First-principles data

r²SCAN predicts that a (111) slab of ThRu$_{3}$C in Pm$\bar{3}$m has a vacuum work function of 4.19 eV.
r²SCAN gives the (40-1) surface of Ac3Cu2Ge4 in C2/m a vacuum work function of 3.30 eV.
r²SCAN predicts that the PrPd2Si2(102) surface in I4/mmm has a vacuum work function of 3.57 eV.
r²SCAN gives a (210) slab of MoNiB$_{2}$ in Pnma (spin polarization neglected) a vacuum work function of 4.85 eV.
PBEsol gives the PrPd5Zn2(116) surface in I4/mmm a vacuum work function of 4.06 eV.
r²SCAN predicts that a (310) slab of niobium metal (Nb) has a vacuum work function of 3.69 eV. Measurements on the (310) surface of Nb (Im-3m) find a work function of 4.18 eV ((310) face).
r²SCAN gives the (211) surface of Nb6SnSb in Pm-3 a vacuum work function of 3.87 eV.
PBEsol predicts that a (211) slab of Nb$_{12}$AlSiSb$_{2}$ in Fm$\bar{3}$ has a vacuum work function of 3.89 eV.